Computed values

We ran r²SCAN on LiSrGaN2 in P2_1/c and found that its shear modulus is 70 GPa and its Young's modulus is 168 GPa. We ran r²SCAN on WRu2Ir in Pmm2 and found that its shear modulus is 200 GPa and its Young's modulus is 504 GPa. When CsRbHf4Zr4N10 in P-3m1 is calculated with r²SCAN, the shear modulus is 26 GPa and the Young's modulus is 67 GPa. We ran r2SCAN+rVV10 on pure-silica chabazite (SiO2) and found that its shear modulus is 13 GPa and its Young's modulus is 37 GPa. In experiments on SiO2 (P3121), the shear modulus is 44.3 GPa (295 K, Voigt-Reuss-Hill average of measured elastic constants). In experiments on SiO2 (amorphous), the Young's modulus is 70 GPa (293 K). When FrRu2P2 in I4/mmm is calculated with r²SCAN, the shear modulus is 34 GPa and the Young's modulus is 86 GPa. When Al8Ge in I4/mmm is calculated with r²SCAN, the shear modulus is 31 GPa and the Young's modulus is 84 GPa. We ran r²SCAN on MgTi8O6 in P2/m and found that its shear modulus is 113 GPa and its Young's modulus is 276 GPa. When Mn2GaCrS4 in P-3m1 is calculated with r²SCAN, the shear modulus is 25 GPa and the Young's modulus is 64 GPa.